DFT results

Cs2ZnGe3Te8 [P212121]
functional: LDA
ΔEf: -0.4 eV/atom

Cu3N [Pm-3m]
functional: MS2
remark: without LO-TO splitting
highest phonon wavenumber at q = 0 (without LO–TO splitting): 678 cm⁻¹
measured: Cu3N (cubic anti-ReO3, Pm-3m): highest zone-centre phonon 629.1 cm⁻¹ (film, FTIR reflectivity and transmissivity)

Li2Mo2O5(SeO3)2 [Pmn21]
functional: r2SCAN
cohesion energy: 4.71 eV/atom

B2 LaAg
functional: PBE0
ΔEf: -0.3 eV/atom

α-diniobium carbide [Pnma, No. 62]
functional: RPBE
ΔEf: -0.5 eV/atom
measured: Nb2C (phase not stated): formation enthalpy -185.8 kJ/mol (298 K)

skutterudite PrRu4P12
functional: r2SCANh
orientation-averaged shear modulus G: 116 GPa
isotropic Young's modulus: 286 GPa
effective isotropic Poisson ratio: 0.238
elastic modulus C11: 329 GPa
elastic modulus C12: 108 GPa
elastic modulus C13: 108 GPa

C14 Laves phase TiCr2
functional: r2SCAN0
magnetization M: 0.8 Bohr magnetons per atom

D03 trimanganese silicide
functional: MS2
local spin moment on Mn: 1.02 μB
measured: ordered moment 1.72 μB (single crystal, for Mn, single-crystal neutron diffraction)